Simulation summary

formula, space group, system, theory, remark, result, expt.
MnNiY, "Pmma, no. 51", -, GGA-PBEsol, -, calculated band gap 0.00 eV, -
Sr2MnNbO6, Fm-3m, started as I4/mmm, HSE, -, magnetic moment 0.40 μB/atom, -
Ga4FeSc2Ge2, "I4/mmm, no. 139", -, HISS, -, density of states within about 0.2 eV of the Fermi level 0.287 states/eV per atom, -
CdCu2GeS2Te2, "Fmm2, no. 42", uniaxial [001] strain of +1.5%, HSE, -, longest distance from Cd to its first shell of neighbours 2.787 Å, -
AgLi2F3, "P-3m1, no. 164", under 6 GPa pressure, HSE, -, calculated band gap 4.00 eV, -
Al3RhRu2, "P4/mmm, no. 123", -, r²SCAN, -, volume 13.2 Å³/atom, -
GaBSb2, "P-4m2, no. 115", -, M05-2X, -, calculated smallest direct gap 2.664 eV, -
LiNi5P, "P4/mmm, no. 123", -, GGA-PBEsol, -, magnetic moment 0.07 μB/atom, -
monoclinic barium bismuth oxide, "C2/m, no. 12", under 3 GPa pressure, HSE, -, longest distance from Bi to its first shell of neighbours 2.292 Å; change in volume -2.347 %, -
Al6Cu2AgNi, "P3m1, no. 156", -, DFT-LDA, -, volume 14.5 Å³/atom, -
InRb2Br4Cl, "I4mm, no. 107", -, GGA-PBEsol, -, formation energy -1.49 eV/atom, -
Ag3Pt2Y3, "P-62m, no. 189", -, SevenNet-0 (machine-learned potential), -, shear modulus (Hill average) 22.11 GPa; Young's modulus (Hill average) 60.93 GPa; elastic constant C11 111.2 GPa; elastic constant C12 71.65 GPa; elastic constant C13 67.95 GPa; elastic constant C33 110.7 GPa, -
SrPdTl, P-62m, -, HSE, -, bulk modulus 50 GPa, -
tetrachlorosilane, "I-43m, no. 217", under 0.5 GPa pressure, QSGW, -, calculated band gap 9.83 eV, -
NiMn3, "I4/mmm, no. 139", -, GGA-PBEsol, -, volume 10.6 Å³/atom, -
C6H16Al2Cl4N2, P-1, at 1 GPa, r²SCAN+D3(BJ), -, hole mass (harmonic mean over directions) 2.611 m_e, -
Co8Ru, "I4/mmm, no. 139", -, r²SCAN, -, density of states within about 0.2 eV of the Fermi level 0.679 states/eV per atom; spin polarisation near the Fermi level -55.58 %; largest spin moment on one atom 1.960 μB, -
hcp niobium metal, -, -, GGA-PBEsol, -, density of states within about 0.2 eV of the Fermi level 1.357 states/eV per atom; mean Fermi velocity 4.913 10⁵ m/s; energy relative to the bcc structure 313.6 meV/atom, -
Sc3ZnAsTe4, "P1, no. 1", -, PET-OMAD-S (machine-learned potential), -, volume 32.0 Å³/atom, -
CuPt7, "Fm-3m, no. 225", +1% equibiaxial strain in (001), GGA-PBEsol, -, volume 14.7 Å³/atom, unstrained CuPt7 (Fm-3m): volume 14.77 Å³/atom (diffraction)
TiHf2Se3Te3, "Cm, no. 8", -, r²SCAN+rVV10, -, volume 27.1 Å³/atom, -
Cu3IrTa4, "Pmmm, no. 47", uniaxial [010] strain of +2.25%, r²SCAN, -, longest distance from Ir to its first shell of neighbours 2.809 Å; mean transverse strain -0.917 %, -
C16H48Ge4Ga2P2, "P-1, no. 2", -, rVV10, doubtful, hole mass (harmonic mean over directions) 3.773 m_e, -
MgHg2ZnTe4, P-4m2, on the lattice of CdHg2ZnTe4, HSE12, -, calculated smallest direct gap 1.390 eV, -